Simulation summary

An As-for-S substitution (site 1 of 3) in NbWS₃Te (P3m1) (on 1 of 12 sublattice sites) was studied in PBEsol (remark: doubtful), where its density of states within about 0.4 eV of the Fermi level equals 0.494 states/eV per atom. The (110) facet of PtAl (P4/mmm) (slab thickness = 13.7 Å) was studied in PBEsol, where its density of states within about 0.2 eV of the Fermi level equals 0.332 states/eV per atom. Within rev-vdW-DF2, an I-for-Te substitution (next to 3 W) in NbWTe₄ (P6̄m2) (25% I doping) is found to have a density of states within about 0.4 eV of the Fermi level of 0.857 states/eV per atom. Within PBE, LaRu₂Si₂ (I4/mmm) is found to have a density of states within about 0.2 eV of the Fermi level of 0.451 states/eV per atom. Within PBE+D3(BJ), SnPtSe₄ (C2/m) is found to have a volume of 22.9 Å³ per atom. A Cl-for-S substitution (site 1 of 2) in Cd₃SSe₂ (Cm) (on 1 of 6 sublattice sites) was studied in r²SCAN, where its lattice constant a equals 15.90 Å, its lattice constant b equals 4.309 Å, its lattice constant c equals 10.24 Å, its mean distance from the doped site to its 4 nearest neighbours equals 2.815 Å and its change in volume per atom equals 1.915 %. ordered Cu₂MnSi₀.₅Ge₀.₅S₄ (Pm) was studied in RPBE, where its net moment equals 0.62 μB per atom. ordered Sn₀.₅Ge₀.₅F₂ (C222₁) was studied in PBEsol, where its mean distance from Ge to its 4 nearest neighbours equals 2.042 Å. Within LDA, the (100) surface of Bi2NbVO8 (I-4m2) (11.1 Å film) is found to have an electron affinity of 5.08 eV. Within r²SCAN, the (112̄0) facet of Mg₃SSeTe (P3m1) (slab thickness = 6.4 Å) (remark: doubtful: it includes the strain energy of another functional's geometry) is found to have a surface energy of 0.48 J/m². Within LDA, the (010) facet of CrAlB₃ (Cm) (slab thickness = 4.4 Å) (remark: doubtful) is found to have a work function of 4.32 eV. Within PBE+D3(BJ), a 2D form of PtS₂ (platinum disulfide) (P3̄m1) (N = 4 layers) is found to have a theoretical smallest direct gap of 0.966 eV. Within revPBE, the (101̄0) facet of Ta₂NbC₃ (P3̄m1) (slab thickness = 10.9 Å) is found to have a work function of 3.82 eV. The (001) facet of ordered Hf₀.₅Zr₀.₅O₂ (P2₁) (slab thickness = 15.6 Å) was studied in PBEsol (remark: doubtful), where its theoretical smallest direct gap equals 3.032 eV. Within RPBE, the (110) facet of Zr₂CN (P4/mmm) (slab thickness = 11.6 Å) is found to have a work function of 2.71 eV. Within PBEsol, ordered In₀.₅Al₀.₅N (P3m1) is found to have a volume of 12.9 Å³ per atom. Within PBE, the (001) facet of ullmannite-type PdSbS (slab thickness = 9.4 Å) is found to have a density of states within about 0.2 eV of the Fermi level of 0.442 states/eV per atom. A neutral O vacancy defect (site 2 of 2) in MnCr₂O₄ (manganese chromite) (F4̄3m) (28 atoms/cell) was studied in PBEsol, where its net spin moment of the cell equals 24 μB and its largest spin moment on one atom equals 3.788 μB. Within HSE06@PBE, the (110) facet of ordered Rb₀.₅Na₀.₅Cl₀.₅I₀.₅ (P4mm) (slab thickness = 9.7 Å) is found to have a theoretical smallest direct gap of 4.878 eV. Within PBEsol, a 2D form of ordered In₀.₅Al₀.₅Se₀.₅Te₀.₅ is found to have a lattice constant a of 3.988 Å, a mean distance to the nearest neighbour of 2.619 Å, a height between the outermost atoms of 5.238 Å and a mean distance from Al to its 4 nearest neighbours of 2.559 Å. The (100) facet of BAl₂P₂As (Imm2) (slab thickness = 3.7 Å) was studied in PBEsol, where its surface energy equals 0.78 J/m². A neutral As vacancy defect in ordered GaAs₀.₂₅P₀.₇₅ (P4̄3m) (32-atom cell, μ_i = μ_i(pure element)) was studied in MACE-MPA-0 (machine-learned potential), where its defect formation energy equals 2.46 eV. The (112̄0) facet of Zn₃S₂Se (P3m1) (slab thickness = 3.9 Å) was studied in PBE+D3(BJ) (remark: doubtful: it includes the strain energy of another functional's geometry), where its surface energy equals 0.51 J/m². Within HSE06+D4, the (11-20) surface of Ga2AsSb (P3m1) (10.6 Å film) is found to have a theoretical smallest direct gap of 1.404 eV. In the lab, bulk GaAs0.5Sb0.5 (alloy, F-43m) shows a band gap of 0.81 eV. In₄Ga₂Se₅S (Cm) was studied in MACE-MPA-0 (machine-learned potential) (remark: doubtful: it includes the strain energy of another functional's geometry), where its energy of formation equals -0.52 eV per atom. ordered Ta₀.₅Nb₁.₅O₅ (Pm) was studied in PBE, where its energy of mixing from Ta2O5 and Nb2O5 in the Pbam structure equals 0.822 meV/atom. Within PBE, Al₆P₅As (R3) is found to have a density of 2.547 g/cm³, a mean distance to the nearest neighbour of 2.389 Å, a lattice constant a of 6.775 Å, a lattice constant c of 19.27 Å and a mean distance from Al to its 4 nearest neighbours of 2.400 Å. The (101) facet of Bi₂O₂Se (bismuth oxyselenide) (I4/mmm) (slab thickness = 7.4 Å) was studied in PBEsol, where its ionization potential equals 4.78 eV. In the lab, Bi2O2Se (I4/mmm) shows an ionisation energy of 5.1 eV (n-type, valence band level). Neutral Si on the Sn site in ordered Sn₀.₅Ge₀.₂₅Si₀.₂₅O₂ (C2/m) (36 atoms/cell) was studied in r²SCAN, where its mean outward shift of the defect site's first shell of neighbours equals -0.192 Å and its largest shift of a host atom equals 0.225 Å. Within PBE, the (001) facet of IrTe₂ (iridium ditelluride) (Pa3̄) (slab thickness = 9.8 Å) is found to have a work function of 4.50 eV. In experiments on IrTe2 (P-3m1), the work function is 5.3 eV (single crystal, (001) face, 298 K, photoemission secondary-electron edge). Within PBE+D3(BJ), La4S5O (Cm) (remark: doubtful: it includes the strain energy of another functional's geometry) is found to have an energy of formation of -2.48 eV per atom. A neutral Si vacancy defect (site 7 of 7) in ordered W₀.₇₅Mo₀.₂₅Ge₀.₂₅Si₁.₇₅ (Cm) (36-atom cell, μ_i = μ_i(pure element)) was studied in r2SCAN+rVV10 (remark: doubtful: it includes the strain energy of another functional's geometry), where its defect formation energy equals 2.91 eV.